{"compound": "Ta2NbSe6H3", "space_group": "Cm", "method": "HSE06+D3", "calculated band-gap energy [eV]": 2.25}
{"compound": "ScAsO4", "space_group": "Pbcn", "method": "evGW@r2SCAN", "calculated band-gap energy [eV]": 7.22}
{"compound": "GaAl2P2As", "space_group": "P3m1", "system": "under an applied pressure of 1.5 GPa", "method": "evGW@r2SCAN", "calculated band-gap energy [eV]": 2.23}
{"compound": "ordered Cd0.6Mg0.4Se0.2Te0.8", "space_group": "I-4m2", "system": "under an applied pressure of 2 GPa", "method": "DFT (PBEsol)", "calculated band-gap energy [eV]": 1.15}
{"compound": "ordered CGe0.5Si3.5", "space_group": "R3m", "method": "SOGGA", "calculated band-gap energy [eV]": 0.00}
{"compound": "B3GaN4", "space_group": "P3m1", "method": "HSE06 hybrid DFT", "calculated band-gap energy [eV]": 4.45}
{"compound": "Nb3Co2Cu", "space_group": "P-3m1", "system": "+2% strain along [11-20], no Poisson relaxation", "method": "r2SCAN meta-GGA", "calculated band-gap energy [eV]": 0.00}
{"compound": "Ag5Si", "space_group": "Amm2", "method": "DFT (PBEsol)", "calculated band-gap energy [eV]": 0.00}
{"compound": "SrSnO3", "space_group": "Imma", "experiment": "SrSnO3 (Pnma): band gap 3.93 eV", "method": "LC-ωPBE", "calculated band-gap energy [eV]": 9.24}
{"compound": "Li2O", "space_group": "P4_2/mnm", "system": "+3% (001) biaxial strain", "experiment": "unstrained Li2O (Fm-3m): optical gap 6.6 eV (optical absorption)", "method": "HSE06 hybrid DFT", "calculated band-gap energy [eV]": 4.72}
{"compound": "SrSnHgO2Cl2", "space_group": "Cm", "method": "r2SCAN meta-GGA", "calculated band-gap energy [eV]": 2.63}
{"compound": "KGeSb", "space_group": "P3m1", "method": "WC", "calculated band-gap energy [eV]": 0.16}
{"compound": "ordered FrCs0.5K1.5Br3", "space_group": "C2/m", "method": "HSE06 hybrid DFT", "calculated band-gap energy [eV]": 5.20}
{"compound": "ordered Na0.5Li0.5BeSb", "space_group": "P-3m1", "system": "+3.6% strain along [11-20], no Poisson relaxation", "method": "WC", "calculated band-gap energy [eV]": 0.61}
{"compound": "Cs2H2FCl3", "space_group": "Fmm2", "method": "evGW0@r2SCAN", "calculated band-gap energy [eV]": 8.19}
{"compound": "C2INO", "space_group": "P-1", "system": "at 2 GPa", "method": "rMGGAC", "calculated band-gap energy [eV]": 2.22}
{"compound": "ZrZn2", "space_group": "P6_3/mmc", "experiment": "ZrZn2 (Fd-3m): band gap 0 eV (a metal, no gap)", "method": "HSE06 hybrid DFT", "calculated band-gap energy [eV]": 0.00}
{"compound": "ordered Cu2SiS2Te0.5Se0.5", "space_group": "Cm", "method": "DD-RSH-CAM", "calculated band-gap energy [eV]": 1.83}
{"compound": "LaGa6Pd", "space_group": "P4/mmm", "method": "HISS", "calculated band-gap energy [eV]": 0.00}
{"compound": "PdFeOTe", "space_group": "P4/nmm", "system": "under an applied pressure of 4.5 GPa", "method": "HSE06 hybrid DFT", "calculated band-gap energy [eV]": 0.00}
{"compound": "Ca4Bi2O", "space_group": "I4/mmm", "method": "EV93", "calculated band-gap energy [eV]": 0.89}
{"compound": "ordered ZnS0.25Se0.5Te0.25", "space_group": "P3m1", "method": "DFT (PBEsol)", "calculated band-gap energy [eV]": 0.35}
{"compound": "AgGa", "space_group": "R-3m", "method": "HSE06 hybrid DFT", "calculated band-gap energy [eV]": 0.00}
{"compound": "ZnPbP2", "space_group": "I-42d", "system": "biaxially strained by +3% in the (001) plane, cell otherwise fixed", "method": "DFT (PBEsol)", "calculated band-gap energy [eV]": 0.00}
{"compound": "ordered HfAuIn0.25Ga0.75", "space_group": "P-43m", "system": "under an applied pressure of 4 GPa", "method": "HSE06 hybrid DFT", "calculated band-gap energy [eV]": 0.77}
{"compound": "Ba2MgIn3", "space_group": "Cm", "system": "biaxially strained by +1.5% in the (001) plane, cell otherwise fixed", "method": "r2SCAN meta-GGA", "calculated band-gap energy [eV]": 0.00}
{"compound": "HgMoO4", "space_group": "C2/c", "system": "-2.4% biaxial strain in the (100) plane", "method": "HSE06 hybrid DFT", "calculated band-gap energy [eV]": 3.45}
{"compound": "Ni3Al2Sn", "space_group": "P-3m1", "method": "HSE06 hybrid DFT", "calculated band-gap energy [eV]": 0.00}
{"compound": "Ba2Au", "space_group": "R-3m", "method": "OFR2", "calculated band-gap energy [eV]": 0.00}
{"compound": "YAgS2", "space_group": "P3m1", "method": "HSE06 hybrid DFT", "calculated band-gap energy [eV]": 3.02}
{"compound": "Rb3InI4", "space_group": "Cmmm", "method": "HSE06 hybrid DFT", "calculated band-gap energy [eV]": 3.73}
{"compound": "ordered Al0.5In0.5P0.25As0.25Sb0.5", "space_group": "Fmm2", "method": "DFT-LDA", "calculated band-gap energy [eV]": 0.29}